BaLaCoSe4 [I4mm] by mBEEF -> computed band-gap energy 0.00 eV
YAlN2 [No. 156], -1% biaxial strain in the (10-10) plane by PBEsol -> softest optical mode frequency at q = 0 (negative if unstable) 171.0 cm^-1, direction-averaged lattice contribution to the thermal conductivity at room temperature 22.50 W m-1 K-1, κL perpendicular to c at room temperature 24.17 W m-1 K-1, lattice contribution to the c-axis thermal conductivity at room temperature 19.14 W m-1 K-1, mean phonon thermal conductivity κph at room temperature, excluding phonon-isotope scattering 22.50 W m-1 K-1
calcium trisulfide [No. 41] by LDA -> conduction-band effective mass 0.58 m_e
TaRh2Ga [No. 123] by PET-MAD-S 1.6 (machine-learned potential) (remark: without LO-TO splitting) -> highest optical phonon frequency at Γ 221 cm^-1
Zr2Cu2Si2AsP [P4mm] by PET-OMat-S (machine-learned potential) (remark: without LO-TO splitting) -> highest optical phonon frequency at Γ 306 cm^-1
MgY4Ga3 [No. 123] by PET-OMat-S (machine-learned potential) -> average volume per atom 23.7 A^3/atom
ZnHg4Te5 [No. 160] by LDA (remark: doubtful: it includes the strain energy of another functional's geometry) -> ΔHf -0.13 eV per atom
Cu2CoHfSe4 [No. 121] by sX-LDA -> magnetization M 0.00 Bohr magnetons per atom
W3Ru [No. 223] by PBEsol -> ΔHf 0.09 eV per atom
Ta2Nb2Mo3Pt [No. 47] by LDA (remark: doubtful: it includes the strain energy of another functional's geometry) -> ΔHf -0.24 eV per atom
MgNi2Al [No. 123], +2.25% uniaxial strain along [110] by r2SCAN -> avg. transverse strain εT -0.614 %
MgPtZnIn [No. 216] by rSCAN -> average volume per atom 17.1 A^3/atom
Mg2AlGa3O8 [R-3m] by v2-sregTM -> conduction-band effective mass 0.31 m_e
indium vanadate-III, -1.6% uniaxial strain along [100] by PET-OMat-S+D3(BJ) (machine-learned potential) -> average volume per atom 13.9 A^3/atom [observed: unstrained InVO4 (Cmcm): volume 13.53 Å³/atom (diffraction)]
AuInTe4 [No. 12], +3% biaxial strain in the (001) plane by optB86b-vdW -> average DOS within approximately ±0.2 eV of the Fermi level 0.577 states/eV per atom
HfSnS2Se2 [Pm] by r²SCAN+rVV10 -> softest optical mode frequency at q = 0 (negative if unstable) 52.51 cm^-1